DFT results

| Compound | Symmetry | Case | Theory | Remark | Result | experimental value |
|---|---|---|---|---|---|---|
| Ag2Ba2Pd2Sb3 | I-4m2, tetragonal | - | DFT (PBEsol) | - | elastic constant C33 101.0 GPa; elastic constant C44 24.87 GPa; Poisson's ratio (Hill average) 0.312; longitudinal speed of sound in a polycrystal 3.605 km/s; transverse speed of sound in a polycrystal 1.884 km/s; elastic Debye temperature 210.9 K | - |
| HfTiZr2Se2Te6 | P1 | - | HSE06+D3(BJ) | - | calculated band gap 0.0 eV | - |
| AgLi2NaRb4Te4 | I-42m, tetragonal | - | r2SCAN meta-GGA | - | volume 34 Å³/atom | - |
| chalcopyrite CuAlS2 | I-42d | +4.5% shear strain between [100] and [001] | HSE06 hybrid DFT | - | electron effective mass 0.24 m_e | unstrained CuAlS2 (I-42d): electron mass = 0.12 m_e (single crystal, exciton reflectivity analysis) |
| D019 Fe3Ga | - | -2% [0001] uniaxial strain | r2SCAN meta-GGA | - | density of states within about 0.2 eV of the Fermi level 0.524 states/eV per atom; spin polarisation near the Fermi level -31.14 %; largest spin moment on one atom 2.480 μB | unstrained Fe3Ga (Fm-3m): ordered moment = 1.5 μB (for Fe, 298 K, site A) |
| C10H2Br2O2S2 | C2/c, monoclinic | - | HSE06+D3 | - | volume 16 Å³/atom | volume = 14.72 Å³/atom (100 K, diffraction) |
| H8N2S2Si4 | C2/c, monoclinic | - | r2SCAN+rVV10+SOC | - | electron effective mass 1.19 m_e | - |
| Bi2Ga2Te5 | P-3m1, trigonal | - | r2SCAN+rVV10 | - | volume 30 Å³/atom | - |
| La3Sb5V | P63/mcm, hexagonal | - | DFT (PBEsol) | doubtful | density of states within about 0.4 eV of the Fermi level 0.612 states/eV per atom | - |
| Mn3Nb2Ru3 | Cmmm, orthorhombic | - | DFT (PBEsol) | - | calculated band gap 0.0 eV | - |
| Lu2N | P63mc, hexagonal | - | r2SCAN meta-GGA | - | volume 19 Å³/atom | - |
| ZrVNi2Ge4 | P4mm | on the lattice of ZrTiNi2Ge4 | BEEF-vdW | - | magnetic moment 0.2 μB/atom | - |
| C4H4GaI3N2 | P-1, triclinic | - | HSE06+D3(BJ) | doubtful: it includes the strain energy of another functional's geometry | formation energy -0.3 eV/atom | - |
| Fe8Hf3Ti | R3m, rhombohedral | (10-10) biaxial strain, ε = -0.75% | DFT (PBEsol) | doubtful | strain normal to the (10-10) plane 0.611 % | - |
| C2H4N2Te2 | P21/c, monoclinic | with the lattice vectors of C2H4N2Se2 | DFT-LDA | - | calculated smallest direct gap 0.937 eV | - |
| In8P3Sb5 | Cm, monoclinic | 42% unlike-species pairs, Cm ordering | r2SCAN meta-GGA | - | density 5.361 g/cm³; mean distance to the nearest neighbour 2.678 Å; lattice constant a 14.77 Å; lattice constant b 4.465 Å; lattice constant c 15.46 Å; β of the conventional cell 100.2 ° | - |